First-principles data

antiperovskite Sr3SnO in Pm-3m was studied in r²SCAN, where its mass per unit volume equals 4.825 g/cm3, its mean NN distance equals 2.790 Å, its unit-cell parameter a equals 5.153 Å and its average distance from Sr to its 2 nearest neighbors equals 2.576 Å. Experimentally, it has a density of 4.78 g/cm³ (perovskite type) and a = 5.138 Å (cubic antiperovskite, X-ray diffraction).
ZrTiSeTe₃ in Pm was studied in M11-L, where its calculated E_gap equals 0.00 eV.
Within HISS, a 2D sheet of VSe₂H is found to have an EA of 3.98 eV.
the silver indium selenide AgInSe₂ in R3m was studied in PBEsol, where its formation energy from the elements equals -0.31 eV per atom. Measurements on AgInSe2 (I-42d) find a formation enthalpy of -0.6265 eV/atom.